With r2SCAN shifted to the HSE06 gap, we obtain for Ba1 O1 [No. 194] an onset of direct absorption at 1 per μm of 3.74 eV, a calculated onset above band gap of 0.07 eV, an onset of direct absorption at 10 per μm of 4.63 eV, a direct absorption at 589 nm of 0.00 per μm and an efficiency of an ideal solar cell 0.5 μm thick by direct absorption of 0.4 %.

Calculations on In1 Sn4 Te5 [No. 71] with r2SCAN+rVV10 yield a nearest neighbours (In–Te) of 3.14 Å and a nearest neighbours (Sn–Te) of 3.14 Å.

With r2SCAN+rVV10, we obtain for Bi4 In15 Mg1 [No. 123] a colour CIELAB (L*) of 92, a colour CIELAB (a*) of 0.00, a colour CIELAB (b*) of 1 and a colour CIELAB (C*) of 1.

With hybrid DFT (HSE06), we obtain for C18H6F18N2 [No. 2] a calculated band gap of 3.99 eV.

With r2SCAN+U, we obtain for Cu1 Mg2 O8 P2 [No. 2] a nearest neighbours (P–O) of 1.51 Å, a nearest neighbours (Cu–O) of 1.92 Å and a nearest neighbours (Mg–O) of 1.99 Å.

Calculations on Mg1 Rh3 Zn4 [No. 123] with DFT (r2SCAN) yield an interband ε2 (0.5 eV) of 37, an interband ε2 (0.75 eV) of 28, an interband ε2 (1 eV) of 27, an interband ε2 (1.25 eV) of 25, an interband ε2 (1.5 eV) of 23 and an interband ε2 (2 eV) of 19.

Calculations on As4 Mn1 Rh3 Sr2 [No. 115] with DFT (r2SCAN) yield a bulk modulus of 100 GPa.

Calculations on Fe2 Pd1 V1 [No. 123] with DFT (r2SCAN) yield a net magnetic moment of 0.70 μB/atom.

Calculations on Au1 Rh4 Zn5 [No. 123] with DFT (r2SCAN) yield an electrons per atom (filled shells, Rh 4d) of 8.7, a band centre from the Fermi level (filled shells, Rh 4d) of -2.02 eV, an electrons per atom (filled shells, Au 5d) of 9.8, a band centre from the Fermi level (filled shells, Au 5d) of -5.15 eV, an electrons per atom (filled shells, Zn 3d) of 10 and a band centre from the Fermi level (filled shells, Zn 3d) of -6.93 eV.

Calculations on Po3 Ra2 [No. 2] with r2SCAN+rVV10 yield a volume of 47.2 Å³/atom.

With DFT (r2SCAN), we obtain for Al2 Gd6 S14 Si1 [No. 143] a Curie Weiss temperature of -8.3 K.

Calculations on Pa1 S6 Sc3 [No. 11] with DFT (r2SCAN) yield a sizes of spin moments (with spin-orbit coupling, Pa) of 0.89 μB and a net spin moment (with spin-orbit coupling) of 1.22 μB per formula unit.

With DFT (r2SCAN), we obtain for Hf1 N1 Nb1 [No. 156] a volume of 14.5 Å³/atom.

Calculations on Ag2 F6 Ru1 [No. 136] with DFT (r2SCAN) yield a field gradient Vzz (Ag) of 3.68 ×10²¹ V/m², a field gradient's asymmetry (Ag) of 0.73, a field gradient Vzz (Ru) of 20.7 ×10²¹ V/m², a field gradient's asymmetry (Ru) of 0.08, a quadrupole coupling size (Ru) of 230 MHz and a highest NQR line (Ru) of 69.0 MHz.

With r2SCAN+rVV10, we obtain for C10H12N2O2 [No. 2] an electron density of states mass of 8.8 m_e, an effective density of conduction states at 300 K of 6.5e+20 per cm³, a distance to the next conduction band of 0.04 eV, a hole mass of 3.7 m_e, a hole density of states mass of 5.4 m_e and an effective density of valence states at 300 K of 3.1e+20 per cm³.

With hybrid DFT (HSE06), we obtain for C9H12N2O4 [No. 9] a calculated least direct gap of 6.15 eV and a calculated band gap with spin-orbit coupling of 6.10 eV.

With DFT (r2SCAN), we obtain for Er1 Mg1 Pd1 [No. 189] (remark: 4f levels left out) a calculated band gap of 0.00 eV.

With GW (G0W0@r2SCAN), we obtain for Ca4SnSe5 [C2/m] a calculated band gap of 3.23 eV. When Sn0.2Ca0.8Se (alloy, Fm-3m) is measured, the band gap is 2.0 eV (film).

Calculations on La1 Ni9 Ta2 [No. 166] with DFT (r2SCAN) yield an electrons per atom (filled shells, Ni 3d) of 8.8 and a band centre from the Fermi level (filled shells, Ni 3d) of -2.18 eV.

Calculations on Ta3C2 [P-3m1] with DFT (r2SCAN) yield a states at the Fermi level of 0.48 per eV per atom.

With DFT (r2SCAN), we obtain for LiNH2SO3 [Pca21] an electrons per atom (filled shells, N 2p) of 4.3, a band centre from the valence band top (filled shells, N 2p) of -4.01 eV, an electrons per atom (filled shells, H 1s) of 0.5, a band centre from the valence band top (filled shells, H 1s) of -6.73 eV, an electrons per atom (filled shells, S 3p) of 1.3 and a band centre from the valence band top (filled shells, S 3p) of -6.37 eV.

Calculations on FeNiRhZn [F-43m] with DFT (r2SCAN) yield a permittivity at 633 nm (ε1) of 6.8 and a permittivity at 633 nm (ε2) of 24.

Calculations on Bi5 Co2 Hf4 [No. 10] with r2SCAN+rVV10 yield a mean Bader charge (Hf) of 1.41 e, a mean Bader charge (Co) of -1.32 e and a mean Bader charge (Bi) of -0.60 e.

Calculations on Ba9Ta2(N3)N9 [P-1] with hybrid DFT (HSE06) yield a calculated least direct gap of 2.23 eV, a calculated band gap with spin-orbit coupling of 2.20 eV and a calculated least direct gap with spin-orbit coupling of 2.22 eV.